DFT results

At the GGA-PBEsol level, the tantalum niobium oxide TaNbO₅ (Pm) (+2.4% biaxial strain parallel to (001)) shows a lowest optical phonon at the zone centre (negative if imaginary) of -332.2 cm⁻¹.
According to SevenNet-l3i5 (machine-learned potential), the bismuth manganese iron oxide Bi₂MnFeO₆ (R3) has a lowest optical phonon at the zone centre (negative if imaginary) of -194.1 cm⁻¹.
At the GGA-PBE level, InGaAlP3 (P3m1) (-2.25% uniaxial strain along [1-100], other dimensions held) shows a lowest optical phonon at the zone centre (negative if imaginary) of 57.74 cm⁻¹.
According to GGA-PBEsol, the calcium chromium oxide CaCr₂O₄ (Imma) has a lowest optical phonon at the zone centre (negative if imaginary) of 142.5 cm⁻¹.
According to PET-OMat-S (machine-learned potential), Ge₂BiIn₃S₈ (C222) has a lowest optical phonon at the zone centre (negative if imaginary) of -144.6 cm⁻¹.
At the PET-MAD-S 1.6 (machine-learned potential) level, A15 Ti₃Ir (uniaxially strained by -1.6% along [111]) shows a lowest optical phonon at the zone centre (negative if imaginary) of 120.6 cm⁻¹.
At the PET-MAD-S 1.6 (machine-learned potential) level, the Ag-Cu-Al compound AgCuAl₂ (P6̄m2) shows a lowest optical phonon at the zone centre (negative if imaginary) of 67.45 cm⁻¹.
At the AM05 level, Cs2Zn3N2S (P6/mmm) shows a lowest optical phonon at the zone centre (negative if imaginary) of -114.9 cm⁻¹.
According to DFT-LDA, WNi (P4/mmm) (+1.6% biaxial strain in the (001) plane) has a lowest optical phonon at the zone centre (negative if imaginary) of 178.0 cm⁻¹.
According to PET-OMat-S (machine-learned potential), Ga₃Al₃As₅Bi (P3m1) has a lowest optical phonon at the zone centre (negative if imaginary) of 31.77 cm⁻¹.
According to CHGNet 0.3.0 (machine-learned potential), hexagonal Li₃P (P6₃/mmc) (+2% biaxial strain parallel to (0001)) has a lowest optical phonon at the zone centre (negative if imaginary) of 112.7 cm⁻¹.
According to PET-MAD-S 1.6 (machine-learned potential), the zirconium titanium vanadium silicide Zr₂TiVSi₄ (Pmmm) has a lowest optical phonon at the zone centre (negative if imaginary) of -106.4 cm⁻¹.
At the r²SCAN level, the sodium arsenide Na₃As (P6₃/mmc) (lattice parameters set to Na₃Sb values) shows a lowest optical phonon at the zone centre (negative if imaginary) of 52.34 cm⁻¹.
According to MACE-MPA-0 (machine-learned potential), ZrSnS4 (Imma) (on the lattice of TiSnS4) has a lowest optical phonon at the zone centre (negative if imaginary) of 48.28 cm⁻¹.
According to GGA-PBE, the lanthanum oxide La₂O₃ (P6/mmm) (initial space group P6̄2m) has a lowest optical phonon at the zone centre (negative if imaginary) of 61.77 cm⁻¹ and a mean electronic relative permittivity of 3.676. As measured, La2O3 (P-3m1) has an electronic permittivity of 4 (from refractive index squared).
According to CHGNet 0.3.0 (machine-learned potential), the indium gallium arsenide InGa₂As₃ (I4̄m2) (+1.6% biaxial strain parallel to (001)) has a lowest optical phonon at the zone centre (negative if imaginary) of 32.32 cm⁻¹.
According to DFT-LDA, Ta2MoHg (Fm-3m) has a lowest optical phonon at the zone centre (negative if imaginary) of 117.0 cm⁻¹.
At the revPBE level, the sodium niobium sulfide NaNbS₂ (P6₃/mmc) (+3% biaxial strain parallel to (101̄0)) shows a lowest optical phonon at the zone centre (negative if imaginary) of 40.40 cm⁻¹.
At the SevenNet-l3i5+D3(BJ) (machine-learned potential) level, Mg3CdF8 (Pmmm) (on the lattice of Mg3ZnF8) shows a lowest optical phonon at the zone centre (negative if imaginary) of -107.4 cm⁻¹.
According to SevenNet-0 (machine-learned potential), the titanium vanadium oxide TiV₃O₈ (P2/m) has a lowest optical phonon at the zone centre (negative if imaginary) of -102.8 cm⁻¹.
At the GGA-PBEsol level, the titanium oxide TiO₂ (P4₂/nmc) (lattice parameters set to HfO₂ values) shows a lowest optical phonon at the zone centre (negative if imaginary) of -134.5 cm⁻¹, a mean electronic relative permittivity of 8.683, a long-wavelength refractive index (mean over directions) of 2.947 and a birefringence (extraordinary less ordinary index) of -0.593. Experiment gives unstrained TiO2 (P42/mnm) an electronic permittivity of 6.34 (average over crystal directions). Experiment gives unstrained TiO2 (phase not stated) a refractive index of 2.7. Experiment gives unstrained TiO2 (rutile, P42/mnm) a size of the birefringence of 0.2869 (at 589 nm, 298 K).
At the GGA-PBEsol level, Mg2ZrTiO6 (P4/mmm) shows a lowest optical phonon at the zone centre (negative if imaginary) of -302.1 cm⁻¹.
According to WC, the cesium thallium hafnium fluoride CsTlHfF₆ (P3m1) has a lowest optical phonon at the zone centre (negative if imaginary) of 33.84 cm⁻¹.
At the SevenNet-l3i5 (machine-learned potential) level, TiPtSi (F222) shows a lowest optical phonon at the zone centre (negative if imaginary) of 18.75 cm⁻¹.